First-principles data

| Compound | Space group | Theory | Remark | Calculated energy band gap [eV] | lab value |
|---|---|---|---|---|---|
| tetragonal Zn₂TiO₄ | - | an optimally tuned hybrid with spin-orbit coupling | - | 4.62 | Zn2TiO4 (cubic inverse spinel, Fd-3m): optical gap = 3.56 eV (direct Tauc plot, phase assigned within multiphase powder, diffuse reflectance Tauc plot) |
| Cu16Zn7SnSi8S32 | Cm | r2SCANh | - | 2.41 | - |
| HfCu6Si2 | P4/mmm | DFT-HSE06 | - | 0.00 | - |
| Cs₂VSe₃ (cesium vanadium selenide) | Cmcm | DFT-HSE06 | - | 1.39 | - |
| Cd₄BeTe₅ (cadmium beryllium telluride) | I4̄m2 | DFT-HSE06 | - | 1.83 | - |
| DySbTe3 | P2/m | DFT-HSE06 | 4f levels left out | 0.90 | - |
| LiWRu₂ intermetallic | Fm3̄m | DFT-r2SCAN | - | 0.00 | - |
| TlSmF4 | Pnma | GW (G0W0@r2SCAN) | 4f levels left out | 6.19 | - |
| In₇CrSi₄F₂₄ | P4̄3m | PBE0 | - | 3.01 | - |
| Zn₂InSbO₆ | R3 | DFT-HSE06 | - | 3.15 | - |
| CsGaS3 | P21/c | DFT-HSE06 | - | 3.66 | optical gap = 2.78 eV (at an unstated temperature, by diffuse reflectance spectroscopy, on a powder) |
| ZrTiSi₂ (zirconium titanium silicide) | Pmn2₁ | DFT-r2SCAN | - | 0.00 | - |
| CoRh₁₈Zn₁₀B₈ (cobalt rhodium zinc boride) | P4/mbm | DFT-r2SCAN | - | 0.00 | - |
| Mg₈BeZn₇Si₁₆As₃₂ | I4̄ | r2SCANh | - | 1.89 | - |
| Ba3SrO4 | Pm-3m | G0W0 with spin-orbit coupling | - | 3.95 | - |
| ZnReB4C16N16 | P-3m1 | DFT-HSE06 | - | 0.90 | - |